DFT results

formula; symmetry; system; theory; ΔHf [eV atom⁻¹]; observed
Cs2RbK(O2)2; C2, no. 5; -; r2SCAN; -1.12; -
ScAlAc2O6; Fm-3m, no. 225; -; PBE; -3.35; -
Sr2CaSnS4; P2/m, no. 10; -; r²SCAN+rVV10; -1.94; -
Tl2TeI6; P21/c; -; r2SCAN; -0.45; -
TlReOCl5; C2, no. 5; -; r²SCAN+rVV10; -1.12; -
CaCl2-type PtO2; -; spin polarization neglected; r2SCAN; -0.62; PtO2 (phase not stated): formation enthalpy -134 kJ/mol, or -0.464 eV/atom (298 K)
Na2AgSb; F-43m; -; r²SCAN+rVV10; -0.37; -
BaHF3; Pna21; -; PBE; -2.99; -
tetragonal CaSiO3 perovskite; I4/mcm, no. 140; -; r2SCAN; -3.08; CaSiO3 (β (wollastonite), P-1): formation enthalpy -378.6 kcal/mol (298 K)
CsK2P; P-3m1, no. 164; -; r²SCAN+rVV10; -0.36; -
NiTa3S6; Cm; -; r²SCANh; -1.19; -
La2MgSb4; P-4m2, no. 115; -; r²SCAN+rVV10; -0.99; -
AcTh2P2; I4/mmm, no. 139; -; r2SCAN; -1.31; -
D022 TaPd3; -; -; PBE; -0.49; formation enthalpy -144.4 kJ/mol (direct synthesis calorimetry at 1473 K)
PbBiO2F; P4/nmm; -; optB86b-vdW; -1.52; -
Li4NF; P4/nbm, no. 125; -; HSE06; -1.24; -
YFe(BO3)2; R-3; -; r²SCAN+U; -2.81; -
NaMnGa2As; P4/nmm, no. 129; -; PBE; -0.21; -
Rb2CrBr2Cl2; Cmce, no. 64; -; r²SCAN+U; -1.76; -
Cs4Cu3F8; Immm, no. 71; -; PBE; -2.04; -
Cr6SiS; Pm-3, no. 200; -; PBE; -0.14; -
PbFeF7; P21, no. 4; -; r²SCAN+U; -2.30; -
CsAsS2; C2/c, no. 15; -; r2SCAN; -0.76; -
Li2VTe2O9; P-1, no. 2; -; r²SCAN+U; -1.70; -